Calculated properties

| formula | space group | case | method | remark | result | experiment |
|---|---|---|---|---|---|---|
| GaAl3Sb4 | P-4m2 | - | GLLB-SC | - | harmonic mean of the directional hole effective masses 0.176 m_0 | - |
| TiWN | #156 | - | LDA | - | D(E) averaged from about 0.2 eV below to about 0.2 eV above EF 0.395 states/eV per atom; average band velocity magnitude at EF 5.487 10⁵ m/s | - |
| Hf2Au | #139 | - | PET-OMat-S (machine-learned potential) | - | average volume per atom 20.6 Å³ per atom | volume = 20.19 Å³/atom (diffraction) |
| CsCl-type cesium bromide | #221 | pressure: 8 GPa | PBEsol | - | bulk elastic modulus 52 GPa | CsBr (cubic, Pm-3m) at ambient pressure: bulk modulus = 15.6 GPa (single crystal, 298 K, from single-crystal elastic constants) |
| rutile germania | - | - | PBEsol | - | elastic stiffness coefficient c13 167.5 GPa; elastic stiffness coefficient c33 534.3 GPa; elastic stiffness coefficient c44 140.9 GPa; Poisson's ratio (Voigt–Reuss–Hill average) 0.260; longitudinal wave velocity of the polycrystalline aggregate 8.112 km s⁻¹; polycrystalline transverse sound velocity 4.622 km s⁻¹ | C13 = 187.4 GPa (rutile structure, 298 K), C33 = 599.4 GPa (single crystal, ultrasonics), C44 = 161.5 GPa (single crystal, ultrasonics), Poisson's ratio = 0.26 (tetragonal, isotropic average), longitudinal speed of sound = 8.56 km/s (rutile, 293 K, Hill average of single-crystal elastic constants, ultrasonic pulse), transverse speed of sound = 4.9 km/s (rutile, 298 K) |
| hexagonal close-packed rhenium | - | - | PBE | - | min. optical phonon freq. at Γ (imag. as negative) 81.24 cm^-1 | - |
| ZnO (zinc(II) oxide) | - | (0001) in-plane biaxial strain of +2% | PBEsol on HSE06 bands + spin-orbit coupling | - | isotropically averaged electron mobility μe at room temperature 299.6 cm²/(V s); mean electron mobility in the plane of strain at room temperature 332.9 cm²/(V s); out-of-plane component of the electron mobility μn under in-plane strain (300 K) 232.8 cm²/(V s) | ZnO (P63mc): electron mobility = 190 cm²/(V s) (9e+16 carriers per cm³, 298 K, Hall mobility, n-type, before plasma treatment, van der Pauw) |
| rhombohedral ScCuO2 | - | (10-10) in-plane biaxial strain of +2% | PBEsol | without LO-TO splitting | highest Γ-point phonon frequency 656 cm^-1 | - |
| NiCu2Ag | #123 | - | PBEsol | without LO-TO splitting | highest Γ-point phonon frequency 246 cm^-1 | - |
| ScAuGe | #186 | (0001) in-plane biaxial strain of -4.5% | PBEsol | doubtful | D(E) averaged from about 0.2 eV below to about 0.2 eV above EF 0.223 states/eV per atom | - |
| zinc aluminate spinel | #227 | - | HSE06@PBE | - | calculated bandgap 5.95 eV | - |
| alpha-hafnium | - | - | PBEsol | - | cell parameter a 3.156 Å; c 4.993 Å; ρ 13.76 g/cm³; mean nearest-neighbour distance 3.091 Å | a = 3.2, c = 5.07 Å (hcp, 298 K), density = 13.31 g/cm³ (hcp) |